DFT results

With TM, we obtain for tetragonal Co₉ZnGa₂ (P4/mmm) a largest spin moment on one atom of 1.570 μB.
With r²SCAN0, we obtain for triclinic FeS₆F₂ (P1̄) (ferromagnetically ordered) a largest spin moment on one atom of 3.707 μB.
Calculations on trigonal BaMnOsO₆ (P312) with HSE06 (remark: doubtful: the run may have ended in a false, metastable or unconverged electronic or spin state) yield a largest spin moment on one atom of 2.819 μB.
With PBEsol, we obtain for γ-Na₂UF₆ (remark: doubtful) a largest spin moment on one atom of 1.646 μB.
Calculations on trigonal Cs₂LiCoF₆ (P3̄m1) with PBEsol yield a largest spin moment on one atom of 3.055 μB.
With r²SCAN+rVV10, we obtain for trigonal La₆Mn₂InGaS₁₄ (P3) (antiferromagnetic order between adjacent (0001) planes) a largest spin moment on one atom of 4.354 μB and an energy relative to the ferromagnetic start of -88.94 meV per Mn atom.
With rev-vdW-DF2, we obtain for Ge2MnSe4 (C2/m) (spins up-up-down) a largest spin moment on one atom of 3.113 μB, a density of states within about 0.4 eV of the Fermi level of 0.413 states/eV per atom and a spin polarisation near the Fermi level of -13.78 %.
With HSE06, we obtain for pyrochlore Gd₂Sn₂O₇ (under +5.4% shear between [110] and [001]) a largest spin moment on one atom of 6.844 μB. As measured, unstrained Gd2Sn2O7 (pyrochlore, Fd-3m) has an ordered moment of 6 μB (for Gd, 0.1 K, powder neutron diffraction).
Calculations on triclinic C₃₀H₁₆N₉ (P1̄) (at a pressure of 2 GPa) with BEEF-vdW yield a largest spin moment on one atom of 0.000 μB.
Calculations on cubic Cr₂AuSe₄ (Fd3̄m) (all spins aligned parallel) with r²SCAN yield a largest spin moment on one atom of 2.897 μB.
Calculations on K2MnGeF6 (R-3) (spins 120° spiral) with AM05 yield a largest spin moment on one atom of 4.528 μB and an energy relative to the parallel start of -4.460 meV per Mn atom.
Calculations on cubic LiMgCoPb (F4̄3m) with LDA+SOC (remark: doubtful) yield a largest spin moment on one atom of 0.006 μB.
Calculations on rhombohedral ScInGaTiO₆ (R3) with r²SCAN+rVV10 yield a largest spin moment on one atom of 0.730 μB.
With r²SCAN, we obtain for rhombohedral SrVF₆ (R3̄m) (antiferromagnetic order between adjacent (0001) planes) a largest spin moment on one atom of 0.962 μB.
With TM, we obtain for monoclinic C₄H₁₆Cl₄FeN₂ (P2₁/c) (at a pressure of 2 GPa) a largest spin moment on one atom of 3.428 μB.
With v2-sregTM, we obtain for EuMgBi2 (I4/mmm) a largest spin moment on one atom of 6.516 μB.